Simulation summary

## BaSr3H4As4 [Imm2]
DFT-r2SCAN results
wavenumber of the lowest-lying optical phonon at the Brillouin zone centre (negative if imaginary): -364.5 cm-1
average high-frequency dielectric constant: 5.712
static refractive index n(0) averaged over directions: 2.390

## Hg5SSeTe3 [R3m], +2% axial strain along [0001] at fixed cross-section
DFT-PBEsol results
wavenumber of the lowest-lying optical phonon at the Brillouin zone centre (negative if imaginary): 15.83 cm-1

## La3Y3Al2C2 [Fmmm]
PET-OMat-S (machine-learned potential) results
bulk modulus B: 62 GPa

## PdTeSe [Pmn21]
DFT-r2SCAN results
EPC constant λ: 0.713
electronic mean free path at room temperature: 4.072 nm

## Nb5Mo3 [P4/mmm]
HISS results
calculated energy band gap: 0.00 eV

## IrSn2 [I4/mcm]
DFT-PBEsol results
atomic volume: 19.6 Å³/atom
observed: IrSn2 (Fm-3m): volume = 21.22 Å³/atom (diffraction)

## CaInP [P3m1]
DFT-PBEsol results
remark: without LO-TO splitting
top zone-centre optical mode: 258 cm-1

## Ca2WO5 [C2/c]
DFT-r2SCAN results
bulk modulus B: 110 GPa

## MgCdZn2O4 [I-42m]
DFT-r2SCAN results
conduction-band effective mass: 0.22 m_0

## BaAl2Te4 [I422]
DFT-PBEsol results
enthalpy of formation: -0.86 eV per atom

## Pd3Zn [Pm-3m], (001)-plane biaxial strain: +1.5%, cell clamped out of plane
DFT-HSE06 results
remark: without LO-TO splitting
top zone-centre optical mode: 204 cm-1

## CaLaZn3In [P3m1], using the BaLaZn3In cell parameters
vdW-DF2 results
electronic DOS in a window of about ±0.2 eV centered on the Fermi energy: 0.976 states/eV per atom

## CsBaSb [P4/nmm]
PET-OMat-S+D3(BJ) (machine-learned potential) results
bulk modulus B: 13 GPa

## HfZrO4 [I-4m2], biaxially strained by -1.5% in the (001) plane
DFT-PBEsol results
E(ε) − E(0): 5.614 meV per atom
mean in-plane stress σ_∥ (positive = tensile): -4.110 GPa

## TiGe2 [P6222]
DFT-PBEsol results
electronic DOS in a window of about ±0.2 eV centered on the Fermi energy: 0.458 states/eV per atom

## GaAl3Sb3As [Pmm2], +0.75% biaxial strain in the (100) plane
revTPSS results
calculated energy band gap: 0.62 eV

## HfZrO [P3m1]
MACE-MPA-0 (machine-learned potential) results
G_H: 71.28 GPa
Young's modulus E in the Hill approximation: 188.6 GPa
elastic modulus C11: 287.2 GPa
elastic modulus C12: 135.1 GPa
elastic modulus C13: 127.1 GPa
elastic modulus C33: 248.8 GPa

## MgPt5 [Cmmm]
DFT-r2SCAN results
atomic volume: 15.2 Å³/atom

## ZrSnO4 [Cmmm]
RS-DDH results
calculated minimum direct band gap: 4.277 eV

## zinc-blende ZnSe [F-43m], +0.5% uniaxial strain along [110]
DFT-HSE06 results
calculated minimum direct band gap: 2.414 eV
observed: unstrained ZnSe (F-43m): band gap = 2.8 eV (bulk)

## Hf2ZrPt3Zn3 [Amm2]
rSCAN results
electronic DOS in a window of about ±0.4 eV centered on the Fermi energy: 0.573 states/eV per atom

## CaSnS2 [P4/mmm], biaxially strained by +3% in the (001) plane
BEEF-vdW results
atomic volume: 26.0 Å³/atom

## BaMn2SbAs [I4mm]
DFT-HSE06 results
remark: not the ground state; doubtful: it relaxed to a cell whose proportions differ from the given one's by over 8%
shear sound speed (polycrystalline): 1.843 km/s
Debye temperature derived from elastic moduli: 203.3 K

## SrYIn4 [I-4m2]
DFT-r2SCAN results
atomic volume: 29.6 Å³/atom

## chalcopyrite ZnSnP2
PBEsol on HSE06 bands + SOC results
directionally averaged electron mobility at room temperature: 3956 cm²/Vs
μ_n (⊥ c, T = 300 K): 4062 cm²/Vs
electron mobility parallel to c at room temperature: 3743 cm²/Vs
one-third of the trace of the hole mobility tensor at room temperature: 248.1 cm²/Vs
mobility of holes parallel to the basal plane at room temperature: 250.9 cm²/Vs
300 K hole mobility along the crystallographic c axis: 242.4 cm²/Vs
observed: hole mobility = 55 cm²/(V s) (chalcopyrite), hole mobility = 55 cm²/(V s) (295 K)

## RbNbTe2 [P-6m2]
DFT-r2SCAN results
enthalpy of formation: -0.75 eV per atom

## CaHfO3 [R-3]
MACE-MPA-0 (machine-learned potential) results
enthalpy of formation: -3.54 eV per atom
observed: CaHfO3 (Pnma): formation enthalpy = -433 kcal/mol (298 K)

## Ba2RuInO6 [Fm-3m], (111)-plane biaxial strain: +1.5%, cell clamped out of plane
r²SCAN+D3(BJ)-ATM results
remark: not the ground state
net magnetization: 0.30 Bohr magnetons per atom

## In2PSb [R3m]
HISS results
atomic volume: 29.5 Å³/atom

## Ru4CuPtAl6 [C2/m]
SCAN results
electronic DOS in a window of about ±0.4 eV centered on the Fermi energy: 0.187 states/eV per atom

## Ni2Te [P63/mmc]
HISS results
atomic volume: 15.1 Å³/atom

## La2PdTe [R-3m]
r²SCAN+rVV10 results
enthalpy of formation: -1.25 eV per atom